Q: What does DFT (PBE) give for a (100)-oriented orthorhombic Ni2GaSb surface (space group Pmn21, #31) (3.7 Å thick)?
A: The average DOS within approximately ±0.2 eV of the Fermi level is 0.675 states/eV per atom.

Q: What does HSE06 hybrid DFT give for a film with its surfaces parallel to the (100) planes of ordered Zr0.5Ti0.5O2 (film thickness ~8 Å)?
A: The computed direct gap Eg,dir is 4.811 eV.

Task: estimate the PET-OMat-S (machine-learned potential) result for Se_{S} in tetragonal ordered LaSbTe0.5S0.5 (space group P4/nmm, #129) (1 out of 4).
Answer: substitution energy E_sub 0.21 eV

Task: estimate the PET-OMat-S+D3(BJ) (machine-learned potential) result for monoclinic ordered Bi2S0.5Se2.5 (space group Pm, #6).
Answer: average volume per atom 27.9 Å³/atom

Task: estimate the HSE06@PBE result for a freestanding sheet of hexagonal ordered InSe0.5S0.5 (space group P63mc, #186) (1-layer) (remark: doubtful).
Answer: EA 4.10 eV

Q: What does DFT (PBEsol) give for a freestanding sheet of ReMoW2S8?
A: The vacuum work function is 4.27 eV.

Task: estimate the PBE0 result for a neutral Zn vacancy (next to 1 S and 3 Se) in Zn2SSe (space group P3m1) (36-atom cell).
Answer: computed widest band gap in the vicinity of the Fermi level 2.016 eV, net magnetic moment of the simulation cell (spin only) 2 μ_B and largest atomic spin magnetic moment 0.292 μ_B

Q: What does r2SCAN meta-GGA give for rhombohedral ordered LaAl0.5Ga0.5O3 (space group R-3, #148)?
A: The CBM effective mass is 1.20 m_0.

Task: estimate the PBE+D3(BJ) result for a neutral Se-on-S antisite in WTaS2Se2 (space group P-6m2) (24-atom cell, from the pure elements).
Answer: E_form 0.45 eV

Task: estimate the DFT (PBE) result for 3C-carborundum (space group F-43m, #216).
Answer: unit-cell edge length a 4.378 angstrom, ρ 3.174 g/cc, mean nearest-neighbor separation 1.896 angstrom and average distance from C to its 4 nearest neighbors 1.896 angstrom
Experimentally, SiC (F-43m) has a = 4.36 Å (β, cubic, 300 K) and a density of 3.21 g/cm³ (β, cubic, theoretical).

Q: What does PBE+D3(BJ) give for monoclinic Ga2AlAs3 (space group Cm, #8)?
A: The computed widest band gap in the vicinity of the Fermi level is 0.629 eV and the computed energy of the lowest unoccupied state relative to the highest occupied state is 0.629 eV.

Task: estimate the vdW-DF-cx result for the (010) surface of orthorhombic TiSiO4 (titanium orthosilicate) (space group Cmmm, #65) (15.7 Å thick).
Answer: EA 6.65 eV

Task: estimate the rev-vdW-DF2 result for a freestanding sheet of monoclinic ordered GeS0.5Se0.5 (space group P21/m, #11) (1-layer).
Answer: ionization energy 4.80 eV
In the lab, GeS0.5Se0.5 (alloy, Pnma) shows an ionisation energy of 5.6 eV (XPS).

Q: What does SCAN give for the (100) surface of orthorhombic ZrGeO4 (zirconium orthogermanate) (space group Cmmm, #65) (13.1 Å thick)?
A: The EA is 6.59 eV.

Q: What does SevenNet-0+D3(BJ) (machine-learned potential) give for a (11-20)-oriented rhombohedral ZnTlGaO4 surface (space group R3m, #160) (5.1 Å thick)?
A: The specific surface energy is 1.04 J m⁻².

Task: estimate the DFT (PBE) result for a freestanding sheet of NiPSeS2 (remark: not the ground state).
Answer: largest atomic spin magnetic moment 1.217 μ_B